Within r2SCAN, Na<sub>4</sub>Cd<sub>3</sub>ZnF<sub>12</sub> (R3) is found to have a volume of 13.7 Å³/atom.
Within PBE, LiPdAlSi (F-43m) is found to have a volume of 13.9 Å³/atom.
BaPd2Cd2 (P4/mmm) was studied in r2SCAN, where its volume equals 24.2 Å³/atom.
Na5MgSnSb (R3m) was studied in r2SCAN+rVV10, where its volume equals 24.8 Å³/atom.
NiAs2 (C2/c) was studied in r2SCAN+rVV10, where its volume equals 17.4 Å³/atom. In experiments on NiAs2 (Pnnm), the volume is 16.29 Å³/atom (diffraction).
Within r2SCAN+rVV10, CdBr2 (P-3m1) is found to have a volume of 28.7 Å³/atom.
Within r2SCAN, NaLiNb<sub>2</sub>N<sub>4</sub> (R-3m) is found to have a volume of 11.2 Å³/atom.
Within r2SCAN+rVV10, NaCdAs (P4/nmm) is found to have a volume of 23.2 Å³/atom. Experiment gives NaCdAs (Pnma) a volume of 22.71 Å³/atom (diffraction).